Computed values

| compound | symmetry | system | theory | volume [Å³ per atom] | measured |
|---|---|---|---|---|---|
| NiCuKO3 | P4122 | - | DFT (r2SCAN) | 13.7 | - |
| Fe2MnSiN4 | Pmn21 | - | DFT (r2SCAN) | 11.0 | - |
| BeSO4 | I-4 | - | r2SCAN+rVV10 | 11.3 | volume 11.59 Å³/atom (diffraction) |
| DySI | Pmmn | - | rev-vdW-DF2 | 33.7 | - |
| Sn2AuNi2Sb2 | R-3m | - | DFT (r2SCAN) | 20.2 | - |
| Li3ScBi2 | Ibam | - | r2SCAN+rVV10 | 25.8 | - |
| α-LiBO2 | - | - | DFT (r2SCAN) | 9.2 | volume 9.26 Å³/atom (diffraction) |
| Mg2Ni6BH | P63mc | - | DFT (r2SCAN) | 10.4 | - |
| Mn2CaN3 | P3112 | - | DFT (r2SCAN) | 10.6 | - |
| InAuPtSc | F-43m | - | DFT (PBE) | 18.8 | - |
| zinc-blende BAs | - | - | DFT (r2SCAN) | 13.7 | volume 13.63 Å³/atom (diffraction) |
| Co2CuF9 | C2 | - | r2SCAN+U | 13.5 | - |
| LaMoN3 | Cmc21 | - | r2SCAN+D4 | 13.5 | - |
| LiFeAs | Pnma | - | DFT (r2SCAN) | 15.2 | LiFeAs (P4/nmm): volume 14.94 Å³/atom (100 K, diffraction) |
| PtK2F6 | P-3m1 | - | hybrid DFT (HSE06) | 15.5 | volume 14.81 Å³/atom (diffraction) |
| GaRh2NpSi | P4/nmm | - | DFT (r2SCAN) | 17.3 | - |
| InHfTaO6 | P312 | - | hybrid DFT (HSE06) | 12.0 | - |
| PtTeSe | P3m1 | - | r2SCAN+D3 | 22.5 | - |
| Mo3SI4 | C2/m | no spin | DFT (r2SCAN) | 35.2 | - |
| Li2TiGeO5 | P4/nmm | - | DFT (r2SCAN) | 10.7 | - |
| Li2VO3 | C2/m | - | DFT (r2SCAN) | 8.5 | - |
| WPt3 | I4/mmm | - | DFT (r2SCAN) | 15.2 | - |
| FeLaAs2 | P21/m | - | DFT (r2SCAN) | 21.1 | - |
| NaPO3 | R32 | - | DFT (r2SCAN) | 13.4 | NaPO3 (P21/c): volume 13.00 Å³/atom (diffraction) |
| ReVBr2Cl4 | C2/m | - | r2SCAN+U | 27.9 | - |
| TaMnO3F | C2/m | - | r2SCAN+U | 12.2 | - |
| HgCdOCl2 | P3m1 | - | rev-vdW-DF2 | 23.1 | - |
| NbOsSi | P-62m | - | DFT (PBE) | 15.1 | - |
| Tc2VLiO6 | R3 | - | r2SCAN+U | 10.3 | - |
| BeSbF5 | P4/n | - | r2SCAN+rVV10 | 14.4 | - |
| KCN | I4mm | - | r2SCAN+rVV10 | 21.6 | - |
| W2NaO6 | P-4m2 | - | DFT (r2SCAN) | 15.1 | - |